According to AM05+SOC, WC-type MoN [P-6m2] has a DOS within ~0.2 eV of E$_F$ of 0.547 states/eV per atom.
According to rMS-RPBEl, TaCo$_3$ [Pmmn] has a magnetization M of 0.78 μ_B/atom.
At the r2SCAN+SOC level, MgGaTlSe$_2$Te$_2$ [C2] (+3% shear deformation between [001] and [010]) shows a calculated bandgap energy of 0.74 eV.
According to PBEsol, Ti$_4$GeC$_2$Sb [P$\bar{6}$m2] has a K$_0$ of 158 GPa.
At the rVV10 level, TaSn3S4Se4 [P3m1] shows a DOS within ~0.4 eV of E$_F$ of 0.463 states/eV per atom.
At the HSE06 level, Au$_6$SnSb [Fm$\bar{3}$m] shows a calculated bandgap energy of 0.00 eV.
According to WC, TaCuAl$_2$ [P4/mmm] has a DOS within ~0.2 eV of E$_F$ of 0.253 states/eV per atom and a Fermi velocity averaged over the Fermi surface of 6.521 10⁵ m/s.
According to PBEsol, K2YBiS4 [P2/m] (+2.25% uniaxial strain along [100]) has a min. optical phonon freq. at Γ (imag. as negative) of 60.02 1/cm.
At the WC level, SrMgAg$_2$Al$_2$ [C2/m] shows a calculated bandgap energy of 0.00 eV.
At the PBEsol level, MgHgZn$_3$Se$_5$ [R3m] shows a heat of formation of -0.66 eV/atom.
According to HSE06, Cd$_3$Zn$_3$SeTe$_5$ [P3m1] (uniaxially strained by +3% along [0001]) has a unit-cell edge length a of 4.395 Å, a c-axis lattice parameter of 22.64 Å, a mass density of 5.484 g/cm³, an average nearest-neighbour interatomic distance of 2.705 Å, a shortest Zn–neighbor distance in the first coordination shell of 2.508 Å and a maximum first-shell Zn–neighbour separation r$_{max}$ of 2.705 Å.
At the PBEsol level, copper indium telluride (CuInTe$_2$) [I$\bar{4}$2d] shows a mean atomic volume of 29.6 A^3/atom. In the lab, CuInTe2 (I-42d) shows a volume of 29.33 Å³/atom (diffraction).
At the HSE03 level, K$_3$ZnF$_6$ [P$\bar{1}$] shows a polycrystalline shear modulus in the Voigt-Reuss-Hill approximation of 12.64 GPa, a Hill Young's modulus E$_H$ of 33.82 GPa, a Poisson's ratio (Voigt–Reuss–Hill average) of 0.338, a polycrystalline longitudinal elastic wave velocity v$_l$ of 4.195 km s⁻¹, a polycrystalline transverse sound velocity of 2.076 km s⁻¹ and an elastic Debye temperature θ$_D$ of 270.9 K.
At the r2SCAN level, HfSe [P$\bar{6}$m2] shows a min. optical phonon freq. at Γ (imag. as negative) of 209.2 1/cm.
At the r2SCAN level, Ga3Al2BAs6 [P3m1] (remark: without LO-TO splitting) shows a highest phonon wavenumber at q = 0 (without LO–TO splitting) of 639 1/cm.
According to HSE12s, Fe$_2$Ni$_2$In [R$\bar{3}$m] has a DOS within ~0.2 eV of E$_F$ of 0.409 states/eV per atom, a DOS spin polarization near E$_F$ of -52.46 % and a largest local spin magnetic moment μ$_{spin}$ of 3.472 μB.
According to LDA, CuGaSeS [Cc] has a K$_0$ of 85 GPa.
According to PBEsol, LiSr$_2$AgO$_4$ [P4/mmm] has a stiffness matrix element C33 of 166.1 GPa, a stiffness matrix element C44 of 39.27 GPa, a Poisson's ratio (Voigt–Reuss–Hill average) of 0.272, a polycrystalline longitudinal elastic wave velocity v$_l$ of 5.513 km s⁻¹, a polycrystalline transverse sound velocity of 3.084 km s⁻¹ and an elastic Debye temperature θ$_D$ of 427.8 K.
At the PBEsol level, Sr$_2$YFeO$_6$ [Fm$\bar{3}$m] (remark: not the ground state; doubtful: the gap is so narrow that the bands may be inverted) shows a harmonic average of the effective mass of holes over crystal directions of 1.314 mₑ.
At the r2SCAN level, PdNiO$_2$ [R$\bar{3}$m] (biaxial ε$_∥$ = -0.5%, (0001) plane) shows a strain perpendicular to the (0001) plane of 0.267 %.
According to r2SCAN+D3(BJ)-ATM, ScAuS2 [P3m1] has a min. optical phonon freq. at Γ (imag. as negative) of -77.62 1/cm, a ⟨ε$_∞$⟩ of 9.639 and a zero-frequency electronic refractive index (directional average) of 3.105.
At the PBEsol level, MgCdSSe [Pmc2$_1$] shows a calculated direct gap E$_g$,dir of 1.749 eV.
According to r2SCAN, HgZn$_3$Se$_3$Te [R3m] has a calculated direct gap E$_g$,dir of 0.557 eV.
According to PBEsol, Sr$_2$N$_2$H [C2/c] has a heat of formation of -0.64 eV/atom.